{"formula": "(1 0 0) tetragonal Na5HCl4 surface", "sg": "I4/mmm", "case": "5.9 Å slab", "xc": "WC", "theoretical direct band gap [eV]": 3.485}
{"formula": "WMoS2Te2", "sg": "Pm", "case": "sheet, 2 layers", "xc": "GLLB-SC", "theoretical direct band gap [eV]": 1.315}
{"formula": "monoclinic Mo5Se9Te", "sg": "Cm", "measured": "MoSe1.8Te0.2 (alloy, P63/mmc): optical gap 1.49 eV (1 layer, photoluminescence peak)", "xc": "HSE06+D3(BJ)", "theoretical direct band gap [eV]": 1.879}
{"formula": "monoclinic Ge2BiSb3Te8", "sg": "Pm", "xc": "HSE06@PBE", "theoretical direct band gap [eV]": 0.452}
{"formula": "TiCl2", "sg": "R3m", "case": "sheet, 3 layers", "xc": "LDA", "theoretical direct band gap [eV]": 1.059}
{"formula": "HfGeO4", "sg": "P-421m", "case": "(100) surface, 4.6 Å film", "xc": "HSE06", "theoretical direct band gap [eV]": 4.579}
{"formula": "orthorhombic zirconium(IV) pyrophosphate", "sg": "Pnnm", "xc": "HSE06", "theoretical direct band gap [eV]": 6.113}
{"formula": "orthorhombic LiCaAs", "sg": "Pnma", "xc": "HISS", "theoretical direct band gap [eV]": 2.166}
{"formula": "monoclinic Bi2Sb2STe5", "sg": "P2/m", "case": "two-dimensional (2D) nanosheet, 2 ML", "xc": "HSE06+D3", "theoretical direct band gap [eV]": 0.861, "harmonic mean of the directional hole effective masses [m_e]": 0.564}
{"formula": "(1 0 0) tetragonal CaCu2GeS4 surface", "sg": "I-42m", "case": "8.7 Å slab", "xc": "HSE06", "theoretical direct band gap [eV]": 2.231}
{"formula": "SrS3", "sg": "Aea2", "case": "(010) surface, 8.1 Å film", "xc": "r²SCAN", "theoretical direct band gap [eV]": 1.774}
{"formula": "(0 1 0) monoclinic Ta2Se3 surface", "sg": "P2_1/m", "case": "5.0 Å slab", "xc": "r²SCAN", "theoretical direct band gap [eV]": 0.586}
{"formula": "BaAs3", "sg": "P21/c", "xc": "HSEsol", "theoretical direct band gap [eV]": 1.789}
{"formula": "monoclinic Mo2Se3Te", "sg": "P2/m", "case": "two-dimensional (2D) nanosheet, 2 ML", "measured": "Mo2Se3Te (alloy, P63/mmc): optical gap 1.42 eV (1 layer, photoluminescence peak)", "xc": "HSE06+D3", "theoretical direct band gap [eV]": 1.799}
{"formula": "Ag3Te", "sg": "P63/mmc", "case": "(0001) surface, 4.7 Å film", "xc": "r2SCAN+SOC", "remark": "doubtful: the gap is so narrow that the bands may be crossed or inverted", "theoretical direct band gap [eV]": 0.544}
{"formula": "trigonal ZrP2O6F2", "sg": "P-3m1", "case": "two-dimensional (2D) nanosheet, 2 ML", "xc": "OFR2", "theoretical direct band gap [eV]": 4.330}